Calculated properties

When a neutral Si interstitial in Si2GeO6 (C2) (36-atom host supercell) is calculated with HSE06@PBE (remark: doubtful), the theoretical largest spacing between adjacent energy levels near the Fermi level is 2.958 eV.
We ran HSEsol on zinc blende boron nitride and found that its theoretical largest spacing between adjacent energy levels near the Fermi level is 5.695 eV and its theoretical HOMO-LUMO gap is 5.695 eV. In the lab, BN (F-43m) shows a band gap of 6.17 eV (zincblende).
When a neutral P antisite on the In site in InP (indium(III) phosphide) (32-atom host supercell) is calculated with HSE06@PBE, the theoretical largest spacing between adjacent energy levels near the Fermi level is 0.752 eV and the theoretical HOMO-LUMO gap is 0.752 eV. When undoped InP (F-43m) is measured, the band gap is 1.35 eV (300 K).
We ran HSE06@PBE on N on the O site (next to 2 Hf and 1 Sn) in HfSnO4 (hafnium tin oxide) (Cmmm) (on 1 of 16 sublattice sites) and found that its theoretical largest spacing between adjacent energy levels near the Fermi level is 2.762 eV, its theoretical HOMO-LUMO gap is 2.762 eV, its net μ_spin per cell is 1 μB and its largest local magnetic moment (spin contribution) is 0.278 μB.
We ran HSE06@PBE on a sheet of Al2SeS and found that its theoretical largest spacing between adjacent energy levels near the Fermi level is 2.843 eV and its theoretical HOMO-LUMO gap is 2.843 eV.
We ran r2SCAN+rVV10 on a neutral Li vacancy defect in Li2S (lithium sulphide) (Immm) ((110)-oriented, in-plane biaxial strain of +3.6%, supercell size 24 atoms) and found that its theoretical largest spacing between adjacent energy levels near the Fermi level is 3.783 eV and its theoretical HOMO-LUMO gap is 0.000 eV.
When a neutral Mg vacancy defect in Al2MgSiO6 (P-3m1) (40-atom host supercell) is calculated with r2SCAN+D4, the theoretical largest spacing between adjacent energy levels near the Fermi level is 1.315 eV and the theoretical HOMO-LUMO gap is 0.000 eV.
We ran DFT-r2SCAN on HfZrS4 (hafnium zirconium sulfide) (P-3m1) (biaxially strained by +1.5% in the (0001) plane) and found that its theoretical largest spacing between adjacent energy levels near the Fermi level is 1.082 eV and its theoretical HOMO-LUMO gap is 1.082 eV.
When a neutral O interstitial in high-temperature tetragonal niobium oxide phosphate (28-atom host supercell) is calculated with optB88-vdW, the theoretical largest spacing between adjacent energy levels near the Fermi level is 2.046 eV and the theoretical HOMO-LUMO gap is 2.046 eV.
When a neutral Na vacancy defect in NaCsH2O2 (Pm) (48-atom host supercell) is calculated with r2SCAN0, the theoretical largest spacing between adjacent energy levels near the Fermi level is 3.768 eV, the theoretical HOMO-LUMO gap is 1.024 eV, the net μ_spin per cell is 1 μB and the largest local magnetic moment (spin contribution) is 0.291 μB.
We ran DFT-r2SCAN on cubic potassium trifluorozincate and found that its theoretical largest spacing between adjacent energy levels near the Fermi level is 4.579 eV and its theoretical HOMO-LUMO gap is 4.579 eV.
We ran PBE+D3 on hexagonal La2O2S (P-3m1) and found that its theoretical largest spacing between adjacent energy levels near the Fermi level is 3.013 eV and its theoretical HOMO-LUMO gap is 3.013 eV.
We ran DFT-PBEsol on neutral Li in an interstitial position in Sn3SiO8 (Cmmm) (24-atom host supercell) and found that its theoretical largest spacing between adjacent energy levels near the Fermi level is 1.432 eV and its theoretical HOMO-LUMO gap is 0.000 eV.
We ran WC on C on the N site (site 4 of 4) in GeSi2N4 (R3m) (on 1 of 16 sublattice sites) and found that its theoretical largest spacing between adjacent energy levels near the Fermi level is 1.601 eV and its theoretical HOMO-LUMO gap is 0.000 eV.
We ran DFT-HSE06 on a neutral S vacancy defect (site 4 of 4) in InGa3S4 (indium gallium sulfide) (P3m1) (32-atom host supercell) and found that its theoretical largest spacing between adjacent energy levels near the Fermi level is 1.341 eV and its theoretical HOMO-LUMO gap is 1.341 eV.
When MoSeS (molybdenum sulfide selenide) (C2/m) is calculated with HSE06@PBE, the theoretical largest spacing between adjacent energy levels near the Fermi level is 1.242 eV and the theoretical HOMO-LUMO gap is 1.242 eV. Measurements on MoSeS (Janus 1H monolayer, P3m1) find an optical gap of 1.75 eV (monolayer, 77 K, photoluminescence).